Simulation summary

Formula & Symmetry & System & Method & Remark & Result & observed \\
\hline
CaGa4 & I4/mmm & on the lattice of NaGa4 & PBE & - & ρλ figure of merit for c-axis transport 22.64 10⁻¹⁶ Ω m² & - \\
AlInS$_{3}$ & P6$_{3}$/mmc, no. 194 & - & PBEsol & - & average electron effective mass 0.15 m_0 & - \\
Tl3RuF6 & Fm-3m & - & SevenNet-l3i5 (machine-learned potential) & without LO-TO splitting & highest-frequency Γ mode without LO–TO splitting 467 cm^-1 & - \\
ZrSnO4 & Cmmm & - & PBE & doubtful; without LO-TO splitting & highest-frequency Γ mode without LO–TO splitting 725 cm^-1 & - \\
ordered Sr$_{0.5}$Ca$_{0.5}$Pt$_{5}$ & P6/mmm, no. 191 & lattice parameters set to BaSrPt$_{10}$ values & PBE & - & mean nearest-neighbour (NN) spacing 2.791 Å; ⟨d⟩ from the Ca site to its 18 NNs 3.418 Å & - \\
Co$_{9}$Fe & Amm2, no. 38 & under an applied pressure of 1.5 GPa & PBE & - & mean density of states in a window of roughly ±0.2 eV centred on E$_{F}$ 0.928 states/eV per atom; degree of spin polarisation around E$_{F}$ -65.12 %; largest single-site spin moment (m$_{max}$) 2.489 μB & - \\
NiCo$_{2}$Fe$_{3}$ & Cmmm, no. 65 & (010) plane strained biaxially by +0.75% & PBE & - & magnetization M 2.06 Bohr magnetons per atom & - \\
Y2F3Cl3 & P-6m2 & - & PBEsol & without LO-TO splitting & highest-frequency Γ mode without LO–TO splitting 382 cm^-1 & - \\
cubic lead hafnium oxide & - & initial space group: Pm-3m & revPBE & - & calculated E$_{g}$ (direct) 2.493 eV & PbHfO3 (perovskite, Pbam): band gap 3.4 eV (optical measurement) \\
ordered W$_{0.5}$Mo$_{0.5}$Ru$_{3}$ & P$\bar{6}$m2, no. 187 & - & PBE & without LO-TO splitting & highest-frequency Γ mode without LO–TO splitting 235 cm^-1 & - \\
AgMgP & Pnma, no. 62 & (001) plane strained biaxially by +3% & PBE & - & average volume per atom 18.3 Å³/atom & - \\
Hf$_{2}$LaCsSe$_{6}$ & P$\bar{6}$m2, no. 187 & - & LAK & doubtful: it includes the strain energy of another functional's geometry & E$_{f}$ -1.44 eV/atom & - \\
Y2CNIBr & - & sheet, on the lattice of La2CNIBr & PBEsol & - & mean density of states in a window of roughly ±0.2 eV centred on E$_{F}$ 0.209 states/eV per atom & - \\
NiPdLa$_{2}$Si$_{4}$ & Amm2, no. 38 & - & PBE & - & average volume per atom 19.4 Å³/atom & - \\
AlB$_{3}$N$_{4}$ & Pmm2, no. 25 & - & PBE+D3(BJ) & doubtful & harmonic average of the effective mass of holes over crystal directions 1.134 m_0 & - \\
ordered In$_{0.25}$Ga$_{0.25}$Al$_{0.5}$Sb & Cm, no. 8 & - & PBEsol & - & average electron effective mass 0.05 m_0 & - \\